Computed values

Q: What does PBEsol give for Mg6LaSc [P4/mmm]?
A: The volume is 24 Å³/atom.

Q: What does PBEsol give for D022 vanadium trialuminide [I4/mmm, No. 139] (ε_biax = +1% in the (110) plane)?
A: The volume is 15 Å³/atom.

Task: estimate the SCAN+rVV10 result for Hg3PbTe4 [I-42m, No. 121].
Answer: volume 37 Å³/atom

Task: estimate the r2SCAN result for BaMg6Cu2Au2 [Amm2].
Answer: volume 21 Å³/atom

Task: estimate the r²SCAN+rVV10+SOC result for Ir2MgGe2 [Pmmn, No. 59].
Answer: volume 16 Å³/atom

Q: What does HSE06 give for Rb2CdGeSe4 [C2]?
A: The volume is 33 Å³/atom.

Task: estimate the HSE06+D3(BJ) result for CH2ClI [Pna2_1, No. 33] (ε_biax = -0.5% in the (001) plane).
Answer: volume 19 Å³/atom
Experimentally, unstrained CH2ClI (Pna21) has a volume of 20.71 Å³/atom (180 K, diffraction).

Q: What does HSE06 give for Zn2Cu9Ge [P4/mmm, No. 123]?
A: The volume is 13 Å³/atom.

Q: What does r2SCAN give for Ce2CN2O2 [P-3m1, No. 164]?
A: The volume is 16 Å³/atom.

Task: estimate the PBEsol result for trilithium tantalate [Pmn2_1, No. 31] (external pressure of 2.5 GPa).
Answer: volume 10 Å³/atom
Experiment gives Li3TaO4 (C2/c) at ambient pressure a volume of 9.43 Å³/atom (293 K, diffraction).

Task: estimate the rev-vdW-DF2 result for hafnium tungstate [P-3m1, No. 164].
Answer: volume 16 Å³/atom

Task: estimate the SevenNet-l3i5 (machine-learned potential) result for V3GeSi5 [I4mm, No. 107].
Answer: volume 13 Å³/atom

Q: What does PBEsol give for Cs2NiBrCl5 [I4mm] (+2.4% biaxial strain in the (001) plane)?
A: The volume is 30 Å³/atom.

Task: estimate the r2SCAN result for Sr3N2 [C2/m].
Answer: volume 21 Å³/atom

Q: What does r2SCAN give for Ru2PbS6 [P-31m, No. 162] (external pressure of 6 GPa)?
A: The volume is 18 Å³/atom.

Task: estimate the PBEsol result for Pb2CGe [R3m, No. 160] (uniaxial [0001] strain of -0.75%).
Answer: volume 25 Å³/atom

Task: estimate the r²SCAN+D3(BJ) result for LaCsGe2O6 [P4/mmm, No. 123].
Answer: volume 12 Å³/atom

Task: estimate the r²SCAN+rVV10 result for C5H5NO3S [P21/c].
Answer: volume 9 Å³/atom
When C5H5NO3S (P21/c) is measured, the volume is 10.26 Å³/atom (298 K, diffraction).

Q: What does rev-vdW-DF2 give for WPtS4 [R-3m, No. 166]?
A: The volume is 19 Å³/atom.

Q: What does PET-OMat-S (machine-learned potential) give for Cr2Se3 [P-31c] (+3% biaxial strain in the (0001) plane)?
A: The volume is 21 Å³/atom.
In experiments on unstrained Cr2Se3 (R-3), the volume is 19.49 Å³/atom (diffraction).

Task: estimate the SOGGA result for A15 SnMo3 [Pm-3n, No. 223].
Answer: volume 16 Å³/atom

Task: estimate the OFR2 result for Al3Ru3WTi [Pmm2, No. 25].
Answer: volume 14 Å³/atom

Task: estimate the r2SCAN result for TiSn2O4 [P4_2/mbc, No. 135] (uniaxial [110] strain of +3%).
Answer: volume 16 Å³/atom

Q: What does r2SCAN give for In4AuCo7 [P-6m2, No. 187]?
A: The volume is 15 Å³/atom.

Task: estimate the PBEsol result for Co3DyB2 [P6/mmm, No. 191].
Answer: volume 10 Å³/atom
In the lab, it shows a volume of 11.02 Å³/atom (diffraction).

Task: estimate the r2SCAN result for Ga2InAg3Se6 [C2/m, No. 12] (uniaxial [100] strain of +3%).
Answer: volume 21 Å³/atom

Q: What does GFN1-xTB (tight binding) give for Ge2C3 [Imm2, No. 44]?
A: The volume is 12 Å³/atom.

Task: estimate the r2SCAN result for Pd2Si [P-62m] (+2% biaxial strain in the (10-10) plane).
Answer: volume 14 Å³/atom
As measured, unstrained Pd2Si (P-62m) has a volume of 13.94 Å³/atom (diffraction).

Task: estimate the r2SCAN result for Cu2Rh5 [Immm, No. 71].
Answer: volume 13 Å³/atom

Q: What does MS1 give for Al2In2NP3 [Pmm2, No. 25]?
A: The volume is 20 Å³/atom.

Task: estimate the MACE-MPA-0 (machine-learned potential) result for Ba2Cu2ZnO2S2 [I4/mmm].
Answer: volume 18 Å³/atom

Q: What does PBEsol give for AlCrF6 [Fm-3m, No. 225]?
A: The volume is 13 Å³/atom.